Calculations on silver aluminum telluride (AgAlTe2) [Amm2, orthorhombic] (at 0.5 GPa) with DFT (LDA) yield an atomic volume of 26 Å^3/atom. Experimentally, AgAlTe2 (I-42d) at ambient pressure has a volume of 29.31 Å³/atom (diffraction).
Calculations on calcium aluminum tantalum oxide (Ca2AlTaO6) [P4/mmm, tetragonal] with DFT-PBEsol (remark: doubtful) yield an electron effective mass of 0.39 m0.